crystal	space group	method	volume [Å³ per atom]	measured
SrO₂ (strontium peroxide)	I4/mmm, No. 139	SevenNet-l3i5+D3(BJ) (machine-learned potential)	14.0	volume 13.76 Å³/atom (diffraction)
Zr₂N₂Te	P6₃/mmc, No. 194	GGA-PBEsol	16.3	-
ordered In₀.₂Al₀.₈P₀.₆Sb₀.₄	R3m, No. 160	GGA-PBEsol	24.7	-
Ti₅Ru₄Ga	P4/mmm, No. 123	r²SCAN	14.6	-
SnSi₄Ge₄C	Cm, No. 8	MACE-MPA-0 (machine-learned potential)	20.3	-
NiPtLi₁₂	P2/m, No. 10	GGA-PBEsol	15.6	-
MoPd₃Rh₅	Imm2, No. 44	r²SCAN	14.2	-
Ta₃Mo	Fm3̄m, No. 225	GGA-PBEsol	17.0	-
CaAgGa₄	C2/m, No. 12	GGA-PBEsol	19.3	-
Ba₃Au	R3̄m, No. 166	PET-OMAD-S (machine-learned potential)	50.2	-
BaMg₂P₂O₈	P3̄, No. 147	rSCAN	15.1	-
Au3Ag2In	P-6m2	GGA-PBEsol	17.7	-
BSiGeP	P4̄, No. 81	GGA-PBEsol	15.9	-
Ba2YS3	P-3m1	PET-OMAD-S (machine-learned potential)	26.9	-
Mg₄In₂N	I4₁/amd, No. 141	MACE-MPA-0 (machine-learned potential)	18.2	-
K2PtCl6-type potassium hexachlorotitanate	-	r²SCAN	26.3	volume 26.08 Å³/atom (diffraction)
Hf2ZrNi	P4/mmm	r²SCAN	19.0	-
Sc₄TiO₄Se₄	C2/m, No. 12	r²SCAN	16.5	-
ordered Ba₀.₅Sr₀.₂₅Ca₀.₂₅S	P2/m, No. 10	PET-MAD-S 1.6 (machine-learned potential)	29.1	-
Cs₂PbO₂	P1̄, No. 2	HSE06	29.6	-
CoSI	C2/m, No. 12	r2SCAN+rVV10	21.8	-
Cs₂TlH₃F₆	C2/m, No. 12	GGA-PBEsol	21.5	-
ordered Hf₀.₅Zr₀.₅Ni₂Cu₃	Immm, No. 71	GGA-PBEsol	12.9	-
Pt₅Ni₄	C2/m, No. 12	GGA-PBEsol	13.1	-